GeHfCSn (R3m), at 1 GPa; PBEsol; lattice parameter a 3.668 Å; unit-cell parameter c 20.88 Å; ρ_calc 7.822 g cm⁻³; mean nearest-neighbour distance 2.292 Å; shortest center-to-vertex distance in the Hf coordination polyhedron 2.188 Å; distance from hafnium to the furthest atom in its first coordination sphere 2.188 Å
SnPtSe4 (P-3m1, trigonal), -1.5% biaxial strain in the (0001) plane; rVV10; lattice parameter a 3.825 Å; unit-cell parameter c 11.41 Å; ρ_calc 7.236 g cm⁻³; mean nearest-neighbour distance 2.664 Å; shortest center-to-vertex distance in the Pt coordination polyhedron 2.571 Å; distance from platinum to the furthest atom in its first coordination sphere 2.571 Å
Li16Nb2N8O (R-3, rhombohedral), +1.5% biaxial strain in the (11-20) plane; PBE; lattice parameter a 6.031 Å; unit-cell parameter c 25.84 Å; ρ_calc 2.632 g cm⁻³; mean nearest-neighbour distance 2.017 Å; shortest center-to-vertex distance in the O coordination polyhedron 1.985 Å; distance from oxygen to the furthest atom in its first coordination sphere 2.073 Å; vs measured: unstrained Li16Nb2N8O (R-3): a = 5.984 Å (single crystal, single-crystal diffraction)
ordered MgGe0.5Si0.5N2 (Pc, monoclinic), -1.5% uniaxial strain along [001]; PBE; lattice parameter a 5.131 Å; cell length b 6.628 Å; unit-cell parameter c 5.339 Å; ρ_calc 3.756 g cm⁻³; mean nearest-neighbour distance 1.867 Å; shortest center-to-vertex distance in the Ge coordination polyhedron 1.855 Å
pre-perovskite PbTiO3 (I4/m); PBE; lattice parameter a 12.68 Å; unit-cell parameter c 3.798 Å; ρ_calc 6.591 g cm⁻³; mean nearest-neighbour distance 1.931 Å; shortest center-to-vertex distance in the O coordination polyhedron 1.782 Å; distance from oxygen to the furthest atom in its first coordination sphere 1.965 Å; vs measured: a = 12.385, c = 3.82 Å (293 K, synchrotron powder diffraction); PbTiO3 (macedonite, tetragonal perovskite, P4mm): density = 7.82 g/cm³
CoFe2O4 (Fd-3m, cubic); PBEsol; lattice parameter a 8.017 Å; ρ_calc 6.050 g cm⁻³; mean nearest-neighbour distance 1.896 Å; shortest center-to-vertex distance in the Co coordination polyhedron 1.885 Å; distance from cobalt to the furthest atom in its first coordination sphere 1.885 Å; vs measured: a = 8.391 Å (spinel, powder, fine-grained, crystallites about 60 nm), density = 5.29 g/cm³ (spinel, X-ray density)
NaLaTa2O6 (P4/mmm, tetragonal), +2% biaxial strain in the (110) plane; PBEsol; lattice parameter a 4.005 Å; unit-cell parameter c 8.129 Å; ρ_calc 7.900 g cm⁻³; mean nearest-neighbour distance 2.165 Å; shortest center-to-vertex distance in the Na coordination polyhedron 2.775 Å; distance from sodium to the furthest atom in its first coordination sphere 2.937 Å
AlB3N4 (P-43m, cubic); PBE; lattice parameter a 3.840 Å; ρ_calc 3.386 g cm⁻³; mean nearest-neighbour distance 1.646 Å; shortest center-to-vertex distance in the Al coordination polyhedron 1.785 Å; distance from aluminum to the furthest atom in its first coordination sphere 1.785 Å
hcp Cu (P6_3/mmc, hexagonal), at 9 GPa; PBEsol; lattice parameter a 2.483 Å; unit-cell parameter c 4.055 Å; ρ_calc 9.748 g cm⁻³; mean nearest-neighbour distance 2.483 Å; shortest center-to-vertex distance in the Cu coordination polyhedron 2.483 Å; distance from copper to the furthest atom in its first coordination sphere 2.483 Å; vs measured: Cu (cubic, Fm-3m) at ambient pressure: density = 8.96 g/cm³ (298 K)
AuCu3Sn4 (C2/m), +1.6% biaxial strain in the (001) plane; PBEsol; lattice parameter a 12.69 Å; cell length b 4.260 Å; unit-cell parameter c 7.184 Å; ρ_calc 9.088 g cm⁻³; mean nearest-neighbour distance 2.611 Å; shortest center-to-vertex distance in the Cu coordination polyhedron 2.514 Å
La2NAs (P3m1, trigonal); PBEsol; lattice parameter a 4.218 Å; unit-cell parameter c 7.344 Å; ρ_calc 5.383 g cm⁻³; mean nearest-neighbour distance 2.526 Å
Ba2MnVO6 (Pmm2), +1.5% biaxial strain in the (001) plane; PBEsol; lattice parameter a 3.973 Å; cell length b 7.836 Å; unit-cell parameter c 3.943 Å; ρ_calc 6.446 g cm⁻³; mean nearest-neighbour distance 2.056 Å; shortest center-to-vertex distance in the Mn coordination polyhedron 1.953 Å